{"formula": "Zr3Ti6CN2", "sg": "C2/m", "xc": "SCAN+rVV10", "volume per atom [A^3/atom]": 15.3}
{"formula": "Pb2HgZn3Te6", "sg": "P3m1", "xc": "HSE06 hybrid DFT", "volume per atom [A^3/atom]": 35.2}
{"formula": "HfZrTiS6", "sg": "Cm", "xc": "HSE06+D3(BJ)", "volume per atom [A^3/atom]": 20.2}
{"formula": "LiY2C3O9F", "sg": "P-6m2", "xc": "DFT-LDA", "volume per atom [A^3/atom]": 9.9}
{"formula": "YAlO3", "sg": "P21/m", "xc": "HSE06 hybrid DFT", "volume per atom [A^3/atom]": 13.3, "expt.": "YAlO3 (P63/mmc): volume = 12.34 Å³/atom (diffraction)"}
{"formula": "Sc3ZnAl2", "sg": "P4/mmm", "xc": "r²SCAN+D3(BJ)+SOC", "volume per atom [A^3/atom]": 18.6}
{"formula": "Ta3W5", "sg": "Im-3m", "xc": "optB86b-vdW", "volume per atom [A^3/atom]": 16.5}
{"formula": "WPd2Ag", "sg": "P4/mmm", "xc": "rMS-RPBEl", "volume per atom [A^3/atom]": 15.5}
{"formula": "In4SbAs5", "sg": "Imm2", "xc": "r2SCAN meta-GGA", "volume per atom [A^3/atom]": 29.8}
{"formula": "GeSi2", "sg": "Imma", "case": "+1% strain applied along the [010] axis", "xc": "PET-OMat-S (machine-learned potential)", "volume per atom [A^3/atom]": 21.5}
{"formula": "HfSnO4", "sg": "C2/m", "xc": "HSE06+D3(BJ)", "volume per atom [A^3/atom]": 13.3}
{"formula": "Rb2AuBr3Cl", "sg": "Amm2", "xc": "HSE06 hybrid DFT", "volume per atom [A^3/atom]": 37.8}
{"formula": "Nb3TiMo4", "sg": "P4/mmm", "xc": "HSEsol", "volume per atom [A^3/atom]": 15.9}
{"formula": "Mg2Zn4Se5Te", "sg": "P3m1", "xc": "DFT (PBEsol)", "volume per atom [A^3/atom]": 24.6}
{"formula": "Au4Ag", "sg": "C2/m", "xc": "r²SCAN+rVV10+SOC", "volume per atom [A^3/atom]": 17.0}
{"formula": "NaAlSe2", "sg": "I-42d", "xc": "r2SCAN meta-GGA", "volume per atom [A^3/atom]": 26.2, "expt.": "NaAlSe2 (C2/c): volume = 24.88 Å³/atom (diffraction)"}
{"formula": "Sr2MgN6C6O6", "sg": "R-3", "xc": "HSE06 hybrid DFT", "volume per atom [A^3/atom]": 10.7}
{"formula": "Cu3Ag", "sg": "I4/mmm", "xc": "DFT (PBEsol)", "volume per atom [A^3/atom]": 12.7}
{"formula": "wurtzite MgSe", "xc": "r2SCAN meta-GGA", "volume per atom [A^3/atom]": 26.2}
{"formula": "Ag3PS4", "sg": "Pmn21", "xc": "r2SCAN meta-GGA", "volume per atom [A^3/atom]": 21.5, "expt.": "volume = 21.32 Å³/atom (diffraction)"}
{"formula": "In2GaP3", "sg": "I-4m2", "case": "-1.5% biaxial strain in the (001) plane", "xc": "PET-OMAD-S (machine-learned potential)", "volume per atom [A^3/atom]": 23.2}
{"formula": "ordered Hf0.5Zr1.5Ag", "sg": "P4mm", "xc": "HSE06 hybrid DFT", "volume per atom [A^3/atom]": 21.3}
{"formula": "TaNbCo6", "sg": "Fm-3m", "case": "+3% biaxial strain in the (110) plane", "xc": "DFT (PBEsol)", "volume per atom [A^3/atom]": 12.0}
{"formula": "NbRhCoZn", "sg": "I-4m2", "case": "under an applied pressure of 20 GPa", "xc": "PET-MAD-S 1.6 (machine-learned potential)", "volume per atom [A^3/atom]": 12.6}